Calculated properties

compound	symmetry	case	method	remark	result	lab value
orthorhombic AuGa2InLa	Imm2	-	DFT-r2SCAN	-	theoretical density 8.851 g/cc; mean nearest-neighbor separation 2.723 angstrom; lattice constant a 4.378 angstrom; b 4.497 angstrom; lattice parameter c 11.25 angstrom; average nearest-neighbor distance around Au (CN = 5) 2.636 angstrom	-
monoclinic F2SSc2Se	P21/m	(4,4) superlattice	DFT-HSE06	-	theoretical density 4.593 g/cc; mean nearest-neighbor separation 2.415 angstrom; lattice constant a 6.710 angstrom; b 3.583 angstrom; lattice parameter c 14.38 angstrom; β angle of the conventional unit cell 90.04 deg	-
orthorhombic CuZr	Cmmm	-	DFT-PBEsol	-	theoretical density 7.733 g/cc; mean nearest-neighbor separation 2.727 angstrom; lattice constant a 6.501 angstrom; b 6.886 angstrom; lattice parameter c 2.970 angstrom; average nearest-neighbor distance around Cu (CN = 13) 2.931 angstrom	CuZr (amorphous, metallic glass): density = 7.33 g/cm³
monoclinic caesium tetrachloroaurate	C2/c	-	DFT-HSE06	-	theoretical density 3.742 g/cc; mean nearest-neighbor separation 2.516 angstrom; lattice constant a 12.98 angstrom; b 6.292 angstrom; lattice parameter c 10.51 angstrom; β angle of the conventional unit cell 102.7 deg	density = 4.118 g/cm³ (monoclinic), a = 12.923, b = 6.171 Å (single crystal, single-crystal structure determination, on the paper's own axes)
tetragonal Co2Mn2TiZr	P-4m2	(2,2) superlattice	DFT-PBEsol	-	theoretical density 7.919 g/cc; mean nearest-neighbor separation 2.508 angstrom; lattice constant a 4.771 angstrom; lattice parameter c 6.760 angstrom; average nearest-neighbor distance around Mn (CN = 6) 2.386 angstrom; average nearest-neighbor distance around Co (CN = 6) 2.388 angstrom	-
tetragonal Pd3Sc2Sm	P4/mmm	-	DFT-PBEsol	-	theoretical density 8.199 g/cc; mean nearest-neighbor separation 2.833 angstrom; lattice constant a 3.314 angstrom; lattice parameter c 10.32 angstrom; average nearest-neighbor distance around Sm (CN = 14) 3.246 angstrom	-
orthorhombic LiNaNbSe6Ta	Amm2	(2,2) superlattice	DFT-r2SCAN	-	theoretical density 3.744 g/cc; mean nearest-neighbor separation 2.465 angstrom; lattice constant a 16.14 angstrom; b 7.412 angstrom; lattice parameter c 11.53 angstrom; average nearest-neighbor distance around Ta (CN = 4) 2.410 angstrom	-
tetragonal Al2CoFeIr2Mn2	P-4m2	-	DFT-r2SCAN	-	theoretical density 10.46 g/cc; average nearest-neighbor distance around Al (CN = 8) 2.577 angstrom	-
hexagonal Co3Ni4Ru3Y2	P6/mmm	(1,1) superlattice	DFT-PBEsol	-	theoretical density 8.747 g/cc; mean nearest-neighbor separation 2.489 angstrom; lattice constant a 4.941 angstrom; lattice parameter c 8.013 angstrom; average nearest-neighbor distance around Ru (CN = 8) 2.499 angstrom; average nearest-neighbor distance around Co (CN = 8) 2.432 angstrom	-
tetragonal BaHgSnSr	P4/mmm	(1,1) superlattice	DFT-r2SCAN	-	theoretical density 6.471 g/cc; mean nearest-neighbor separation 3.514 angstrom; lattice constant a 5.832 angstrom; lattice parameter c 8.213 angstrom; average nearest-neighbor distance around Sr (CN = 8) 3.483 angstrom; average nearest-neighbor distance around Ba (CN = 8) 3.655 angstrom	-
Zr4CoRh	P4/nmm	2 + 2 superlattice	DFT-r2SCAN	-	theoretical density 7.659 g/cc; mean nearest-neighbor separation 2.824 angstrom; lattice constant a 3.269 angstrom; lattice parameter c 21.38 angstrom; average nearest-neighbor distance around Rh (CN = 8) 2.839 angstrom; average nearest-neighbor distance around Co (CN = 8) 2.813 angstrom	-
U2BiSbTe2	P21/m	2 + 2 superlattice	DFT-PBEsol	-	theoretical density 10.77 g/cc; mean nearest-neighbor separation 3.086 angstrom; lattice constant a 8.609 angstrom; b 4.293 angstrom; lattice parameter c 8.864 angstrom; β angle of the conventional unit cell 90.01 deg	-
Ni3Pd3Cd2	P-3m1	2 + 2 superlattice	DFT-r2SCAN	-	theoretical density 10.29 g/cc; mean nearest-neighbor separation 2.590 angstrom; lattice constant a 5.557 angstrom; lattice parameter c 8.694 angstrom; average nearest-neighbor distance around Pd (CN = 12) 2.775 angstrom; average nearest-neighbor distance around Ni (CN = 12) 2.692 angstrom	-
Ni3Pd3Sn2	P21/m	2 + 2 superlattice	DFT-r2SCAN	-	theoretical density 10.51 g/cc; mean nearest-neighbor separation 2.611 angstrom; lattice constant a 4.685 angstrom; b 5.592 angstrom; lattice parameter c 8.839 angstrom; β angle of the conventional unit cell 91.82 deg	-
tetragonal Ba2BiN6Sc	P4/mmm	(1,1) superlattice	DFT-r2SCAN	-	theoretical density 6.302 g/cc; mean nearest-neighbor separation 2.325 angstrom; lattice constant a 4.340 angstrom; lattice parameter c 8.570 angstrom; average nearest-neighbor distance around Bi (CN = 6) 2.166 angstrom; average nearest-neighbor distance around Sc (CN = 6) 2.155 angstrom	-
tetragonal IrRh3	I4/mmm	-	DFT-r2SCAN	-	theoretical density 14.98 g/cc; mean nearest-neighbor separation 2.697 angstrom; lattice constant a 3.814 angstrom; lattice parameter c 7.634 angstrom; average nearest-neighbor distance around Ir (CN = 12) 2.698 angstrom	-
orthorhombic AlCo2CuGaTi	Pmm2	(1,1) superlattice	DFT-r2SCAN	-	theoretical density 7.299 g/cc; mean nearest-neighbor separation 2.477 angstrom; lattice constant a 2.921 angstrom; b 4.085 angstrom; lattice parameter c 12.43 angstrom; average nearest-neighbor distance around Al (CN = 14) 2.693 angstrom	-
orthorhombic Pd2V	Immm	-	DFT-r2SCAN	-	theoretical density 10.35 g/cc; mean nearest-neighbor separation 2.680 angstrom; lattice constant a 2.720 angstrom; b 3.771 angstrom; lattice parameter c 8.255 angstrom; average nearest-neighbor distance around Pd (CN = 12) 2.716 angstrom	a = 2.75, b = 3.751, c = 8.25 Å (diffraction, on the paper's own axes)
monoclinic Na2RhSbSe4	P21/m	(2,2) superlattice	DFT-r2SCAN	-	theoretical density 5.209 g/cc; mean nearest-neighbor separation 2.674 angstrom; lattice constant a 8.294 angstrom; b 3.918 angstrom; lattice parameter c 11.54 angstrom; β angle of the conventional unit cell 94.16 deg	-
monoclinic MgPb2S4Sn	C2/m	-	DFT-HSE06	-	theoretical density 5.961 g/cc; mean nearest-neighbor separation 2.733 angstrom; lattice constant a 13.54 angstrom; b 4.045 angstrom; lattice parameter c 7.094 angstrom; β angle of the conventional unit cell 100.6 deg	-
orthorhombic AlAuGa2La	Imm2	-	DFT-r2SCAN	-	theoretical density 8.126 g/cc; mean nearest-neighbor separation 2.683 angstrom; lattice constant a 4.324 angstrom; b 4.362 angstrom; lattice parameter c 10.88 angstrom; average nearest-neighbor distance around Al (CN = 4) 2.614 angstrom	-
cubic CsKN4Nb2	F-43m	-	DFT-HSE06	-	theoretical density 3.993 g/cc; mean nearest-neighbor separation 2.349 angstrom; lattice constant a 8.830 angstrom; average nearest-neighbor distance around Nb (CN = 4) 1.912 angstrom	-
Ti2W2Co2CuAg	Pm	1 + 1 superlattice	DFT-PBEsol	-	theoretical density 11.27 g/cc; mean nearest-neighbor separation 2.531 angstrom; lattice constant a 5.921 angstrom; b 3.144 angstrom; lattice parameter c 5.958 angstrom; β angle of the conventional unit cell 90.81 deg	-
tetragonal Ge2HfTi2Zr	P4mm	(1,1) superlattice	DFT-r2SCAN	-	theoretical density 7.907 g/cc; mean nearest-neighbor separation 2.731 angstrom; lattice constant a 3.811 angstrom; lattice parameter c 7.384 angstrom; average nearest-neighbor distance around Hf (CN = 5) 2.794 angstrom; average nearest-neighbor distance around Zr (CN = 5) 2.794 angstrom	-
tetragonal MgMnSe2	P4/mmm	(3,3) superlattice	DFT-r2SCAN	not the ground state	theoretical density 4.818 g/cc; mean nearest-neighbor separation 2.730 angstrom; lattice constant a 3.866 angstrom; lattice parameter c 16.41 angstrom; average nearest-neighbor distance around Mg (CN = 6) 2.735 angstrom; average nearest-neighbor distance around Mn (CN = 6) 2.733 angstrom	-
orthorhombic Ge2PoSSn2Te2	Fmm2	(1,1) superlattice	DFT-r2SCAN	-	theoretical density 6.103 g/cc; mean nearest-neighbor separation 2.782 angstrom; lattice constant a 8.710 angstrom; b 12.13 angstrom; lattice parameter c 9.057 angstrom; average Ge nearest-neighbor distance 2.393 angstrom	-
Ti3Sn	Pmmn	-	DFT-r2SCAN	-	theoretical density 6.092 g/cc; mean nearest-neighbor separation 2.840 angstrom; lattice constant a 4.758 angstrom; b 5.711 angstrom; lattice parameter c 5.263 angstrom; average nearest-neighbor distance around Sn (CN = 12) 2.939 angstrom	Ti3Sn (P63/mmc): density = 6 g/cm³
hexagonal Al5Mo	P6322	-	DFT-r2SCAN	-	theoretical density 4.222 g/cc; mean nearest-neighbor separation 2.738 angstrom; lattice constant a 4.873 angstrom; lattice parameter c 8.831 angstrom; average nearest-neighbor distance around Mo (CN = 12) 2.774 angstrom	a = 4.912, c = 8.86 Å (diffraction); Al5Mo (phase not stated): density = 3.981 g/cm³ (X-ray)
HfZrB4	P6/mmm	2 + 2 superlattice	DFT-r2SCAN	-	theoretical density 8.592 g/cc; mean nearest-neighbor separation 2.056 angstrom; lattice constant a 3.151 angstrom; lattice parameter c 14.07 angstrom; average nearest-neighbor distance around Hf (CN = 12) 2.513 angstrom; average nearest-neighbor distance around Zr (CN = 12) 2.548 angstrom	-
Ba2Sr2Hg3Ga	Pmm2	1 + 1 superlattice	DFT-r2SCAN	-	theoretical density 6.650 g/cc; mean nearest-neighbor separation 3.274 angstrom; lattice constant a 4.406 angstrom; b 5.139 angstrom; lattice parameter c 12.37 angstrom; average nearest-neighbor distance around Sr (CN = 7) 3.462 angstrom	-
rhombohedral AlLa4Zn2	R-3m	-	DFT-r2SCAN	-	theoretical density 5.848 g/cc; mean nearest-neighbor separation 3.162 angstrom; lattice constant a 5.253 angstrom; lattice parameter c 25.42 angstrom; average nearest-neighbor distance around La (CN = 7) 3.284 angstrom	-
tetragonal GeLaTi	P4/nmm	-	DFT-PBEsol	-	theoretical density 6.440 g/cc; mean nearest-neighbor separation 2.820 angstrom; lattice constant a 4.118 angstrom; lattice parameter c 7.887 angstrom; average nearest-neighbor distance around La (CN = 13) 3.427 angstrom	a = 4.17, c = 8.09 Å (powder X-ray diffraction)